Simulation summary

r2SCAN run on tetrataenite (NiFe) finished: largest atom-resolved magnetic moment = 2.95 Bohr magnetons, Js = 1.84 T, Fermi-level spin polarization magnitude = 55 %, energy of the lowest non-ferromagnetic order relative to the ferromagnetic state = 136 meV per magnetic atom [expt.: Fe0.5Ni0.5 (alloy, Fm-3m): ordered moment 2.54 μB (single crystal, for Fe, 300 K, disordered, neutron scattering); NiFe (Fm-3m): saturation magnetisation 1.6 T (nominal composition, typical value)]
GW (G₀W₀@r2SCAN) run on sapphire (Al2O3) finished: calculated VBM–CBM gap = 9.64 eV [expt.: band gap 9.0 eV (α (corundum), approximate value)]
r2SCAN+U run on MnAgAs2O7 (C2) finished: volume = 12.6 Å3/atom
diffusion Monte Carlo on cohesion (with LDA's fixed nodes) run on olivine-type Ca2SiS4 finished: E_coh (DMC) = 4.736 eV atom⁻¹
r2SCAN run on rock-salt TiN (Fm-3m), (100) surface finished: vacuum work function = 2.74 eV [expt.: TiN (Fm-3m): work function 4.7 eV]
r2SCAN run on antiperovskite Ce3AlN (Pm-3m) (remark: the magnetic order is undecided) finished: net spin moment = 0.00 μB/atom
r2SCAN run on CaTe (1 0 0) surface (Pm-3m) finished: surface energy = 0.14 J m-2
the RPA on formation and cohesion (on r2SCAN's orbitals) run on L12 Pd3Fe finished: cohesive energy E_coh from ACFDT-RPA = 3.98 eV atom⁻¹, compound formation energy from RPA total energies = -0.248 eV atom⁻¹ [expt.: formation enthalpy -63.99 kJ/mol (high-temperature direct synthesis calorimetry)]